Simulation summary

BiNa₂SbO₆(011) surface in Pnn2 by r2SCAN → adsorption energy of H on an anion -2.19 eV
pyrochlore-type Zr₂Pm₂O₇ by r2SCAN (remark: 4f moments left out) → magnetic moment 0.00 μB/atom
InIrLa in P6₃/mmc by r2SCAN → density 10.20 g/cm³, energy above competing phases 165 meV/atom, cohesive energy 5.09 eV/atom, states at Fermi level 0.78 per eV per atom
RbCu2I3 in Cmcm by r2SCAN → bulk modulus 14 GPa
MoSi₆₂As in R3m by r2SCAN (remark: the magnetic order is undecided) → largest atomic moment 0.67 μB, magnetisation 0.01 T, lead of parallel spins over the best other order 1 meV per magnetic atom
lithium metavanadate in C2/c by r2SCAN → shear modulus 15 GPa, Young's modulus 37 GPa
AuPt₄Fe₅(110) surface in P4/m by r2SCAN → surface energy 2.12 J/m2
silver hexafluorotantalate in P4₂/mcm by HSE06 → theoretical band gap 5.52 eV
Al₁₂Cd₄BaTe₃Se₆S₁₂ in Fmm2 by r2SCAN → magnetic moment 0.00 μB/atom
yttrium vanadate in I4₁/amd by r2SCAN → elongation of the equilibrium shape 1.72, flatness of the equilibrium shape 1, share of the equilibrium shape on its main form of face 65 %, mean surface energy of the equilibrium shape 0.79 J/m², formation energy of a 5 nm particle -3.201 eV per atom, sphericity of the equilibrium shape 0.84
β-tin(II) selenide in Cmcm by HSE06 → theoretical least direct gap 0.71 eV [measured: SnSe (orthorhombic (GeS-type, Pnma)): smallest direct gap 1.07 eV (single crystal, 20 K, photoreflectance)]
SnFeNb in F4̄3m by r2SCAN → largest atomic moment 1.80 μB, magnetisation 0.21 T, size of the spin polarisation at Fermi level 100 %, lead of parallel spins over the best other order 14 meV per magnetic atom
Tl2GeO3 in P-1 by HSEsol → magnetic moment 0.00 μB/atom
IrSnGaPdTe₂ in P2₁/c by r2SCAN+rVV10 → formation energy -0.44 eV/atom
Mo₂MnMgO₈ in C2/m by r2SCAN+U → volume 13.6 Å³/atom
B₃S₄I in P3₁21 by r2SCAN → density 1.83 g/cm³, energy above competing phases 12 meV/atom, cohesive energy 4.39 eV/atom
LiAlTa2WO10 in P-421m by r2SCAN → magnetic moment 0.00 μB/atom
Ge₁₅Si₈ in Pm3̄n by r2SCAN+rVV10 → magnetic moment 0.00 μB/atom
K11Zn8InF28 in C2/m by r2SCAN+rVV10 → magnetic moment 0.00 μB/atom
CdAu₇(114) surface in I4/mmm by r2SCAN → work function 4.98 eV
Zr₂Sc₂GeSi₂Se in Cmcm by r2SCAN → density 5.35 g/cm³, energy above competing phases 45 meV/atom, cohesive energy 5.56 eV/atom, states at Fermi level 0.44 per eV per atom
MgZrNi3ZnSb3 in Cm by r2SCAN+rVV10 → density 7.37 g/cm³, energy above competing phases 39 meV/atom, cohesive energy 4.13 eV/atom, states at Fermi level 0.31 per eV per atom
bixbyite-type thallium sesquioxide, spin-unpolarized by HSE06 → formation energy -0.58 eV/atom [measured: Tl2O3 (Ia-3): formation enthalpy -390 kJ/mol (298 K)]
ruthenium(VI) oxide in P4₂/m by r2SCAN → theoretical least direct gap 1.11 eV
MnSi2(P2O7)3 in P21/c by r2SCAN+U (remark: the magnetic order is undecided) → magnetic moment 0.10 μB/atom
Mo₄Cu₂O₁₃(010) surface in P1̄, on: cation by r2SCAN → adsorption energy of CO on a metal or metalloid ion -0.76 eV, adsorption energy of H2O on a metal or metalloid ion -0.76 eV, adsorption energy of CO on a metal or metalloid ion less that of H2O 0.00 eV
Be₂BPN₄(213) surface in I4̄ by r2SCAN → surface energy 3.02 J/m2
BiCo3C9O9 in P63mc by r2SCAN+rVV10 → formation energy -0.63 eV/atom
wurtzite aluminium phosphide in P6₃mc by r2SCAN+rVV10 → formation energy -0.72 eV/atom [measured: AlP (F-43m): formation enthalpy -164.5 kJ/mol, or -0.8525 eV/atom (298 K, relative to white phosphorus)]
BeMg₁₅O₁₆ in F4̄3m by r2SCAN0 → magnetic moment 0.00 μB/atom
Zn₄Sb₂Te₃ in P4̄m2 by r2SCAN+rVV10 → formation energy -0.33 eV/atom
TaNbC2 in P-3m1 by a learned potential, on a structure that the potential relaxed and DFT didn't → volume by a learned potential, on a structure that it relaxed and DFT didn't 11.63 Å³ per atom, formation energy by a learned potential, on a structure that it relaxed and DFT didn't -0.325 eV per atom, energy above rivals by a learned potential, on a structure that it relaxed and DFT didn't 407 meV per atom